With PBE, we obtain for NiAs (nickel monoarsenide) [P63/mmc, no. 194] (at the lattice parameters of NiSb) a density of states within about 0.2 eV of the Fermi energy of 0.780 states/eV per atom, an average electron speed at the Fermi level of 4.659 10⁵ m/s and a highest spin magnetic moment among all atomic sites of 0.000 μB.

With LDA, we obtain for AlB2-type yttrium diboride an average volume per atom of 11.5 Å³ per atom. Experimentally, it has a volume of 12.12 Å³/atom (diffraction).

With HSE06, we obtain for the copper magnesium arsenide CuMgAs [P4/nmm, no. 129] (at the lattice parameters of NaMgAs) a calculated band gap of 0.23 eV.

Calculations on rocksalt caesium fluoride with LDA yield a bulk modulus B of 34 GPa. As measured, CsF (Fm-3m) has a bulk modulus of 25 GPa (295 K, average of room-temperature measurements in Landolt-Börnstein).

With GW (G0W0@PBEsol), we obtain for the gallium aluminum nitride GaAlN2 [R3m, no. 160] a calculated E_g (direct) of 4.108 eV.

Calculations on Nb2CIn MAX phase [P63/mmc] with PBEsol yield a room-temperature resistivity of 20.7 micro-ohm cm.

Calculations on AlSrSiH [P3m1, no. 156] ((0001) in-plane biaxial strain of -2.25%, no out-of-plane cell relaxation) with PBEsol+D3(BJ) yield a calculated band gap of 0.40 eV. Experimentally, unstrained AlSrSiH (P3m1) has a band gap of 0.63 eV (powder, optical absorption).

With PBEsol, we obtain for BeO (beryllium monoxide) [P42/mnm, no. 136] ([100], [001] shear strain component = +0.75%) a G_Hill of 128.1 GPa, an E_VRH of 318.3 GPa, a strain energy of 0.159 meV atom⁻¹, a τ_shear of 0.967 GPa and a Hill-averaged Poisson ratio of 0.243. Measurements on unstrained BeO (P63mc) find a shear modulus of 145 GPa (ceramic, Thermalox grade, sample density 2.84 g/cm3) and a Young's modulus of 380 GPa (reference value at or below room temperature). Measurements on unstrained BeO (hexagonal, P63mc) find a Poisson's ratio of 0.26 (ceramic, 99.5% pure).